Computed values

La1 Pt1 [Cmcm, orthorhombic] / DFT (PBE) / shear modulus of elasticity 22.2 GPa / modulus of elasticity in tension 61 GPa
Mn2 Rh3 Sb1 [P3̄m1, trigonal] / r2SCAN meta-GGA / E_f -0.5 eV/atom
Mg2 O6 V3 [C2/m, monoclinic] / r²SCAN+rVV10 / crystallographic density Dx 4.59 g/cm^3 / formation energy with respect to competing phases 36 meV/atom / atomisation energy per atom 5.95 eV/atom
F4 La2 O1 [Cc, monoclinic] / r2SCAN meta-GGA / magnetization M 0.0 Bohr magnetons per atom
V2CoB6 [R-3m] / r2SCAN meta-GGA / calculated E_gap 0.0 eV
Fe1 Mo2 O4 [I4₁/amd, tetragonal] / r²SCAN+U / calculated direct gap Eg^dir 2.57 eV
Mn12F23 [Imm2] / r²SCAN+U+rVV10 / volume per atom 13 Å³/atom
Li1 Mn4 O8 [I4₁/a, tetragonal] / r²SCAN+U / B0 195 GPa
NaNO3 [Cmcm] / r2SCAN meta-GGA / volume per atom 15 Å³/atom [experiment: NaNO3 (R-3c): volume 12.50 Å³/atom (diffraction)]
LiV2F6 [R3], element: V / r²SCAN+U+V / mean r2SCAN linear-response U 5.66 eV / r2SCAN linear-response inter-site V averaged over the ligands 1.35 eV
Fe2 Sc1 Si2 [I4/mmm, tetragonal], treated as non-magnetic / r2SCAN meta-GGA / crystallographic density Dx 5.15 g/cm^3 / atomisation energy per atom 4.96 eV/atom / electronic density of states at the Fermi level N(EF) 0.846 per eV per atom
K2 O4 Te1 [Fd3̄m, cubic] / r2SCAN meta-GGA / E_f -1.5 eV/atom
ZnBe2MoN4 [P21] / r2SCAN meta-GGA / E_f -0.7 eV/atom
B6 Be1 Cr1 Gd1 [Imm2, orthorhombic] / DFT (PBE) / E_f -0.4 eV/atom
NaVSi2O6 [C2/c], double counting: following, kelvin: 600 / PBEsol+DMFT at 600 K, paramagnetic / DMFT band gap in the paramagnetic phase 1.5 eV / largest screened local moment along one axis from paramagnetic DMFT 2.0 Bohr magnetons / maximum root-mean-square z component of the instantaneous local moment in DMFT 2.15 Bohr magnetons
Ag1 F6 K1 Ni2 [P4/mmm, tetragonal] / r²SCAN+U / crystallographic density Dx 4.99 g/cm^3 / formation energy with respect to competing phases 11 meV/atom
P4 S1 Se3 [Cmc2₁, orthorhombic] / r²SCAN+D4 / magnetization M 0.0 Bohr magnetons per atom
Cs1 P1 Tc1 [P4/nmm, tetragonal] / r2SCAN meta-GGA (remark: the magnetic order is undecided) / maximum local magnetic moment 0.42 Bohr magnetons / magnetization 0.00 T / abs(P(EF)) 0.0 % / energy change from FM to the most stable non-FM ordering 0.0 meV per magnetic atom
Cs3 F12 Rb3 Y2 [R3, rhombohedral] / r2SCAN meta-GGA / calculated direct gap Eg^dir 6.80 eV
Al1 Li1 Na4 O4 [C2/c, monoclinic] / DFT (PBE) / E_f -1.8 eV/atom
LaRhO3 [Pnma] / r2SCAN meta-GGA / E_f -2.4 eV/atom
CaEuRu4P4 [P4/mmm] / r2SCAN meta-GGA / maximum local magnetic moment 6.78 Bohr magnetons / magnetization 0.47 T / abs(P(EF)) 12 % / energy change from FM to the most stable non-FM ordering 1 meV per magnetic atom
Fr2Rb2V3F10 [I4/mmm] / r²SCAN+U / E_f -3.0 eV/atom
Eu9O8Cl2 [R-3m] / DFT (PBE) / volume per atom 19 Å³/atom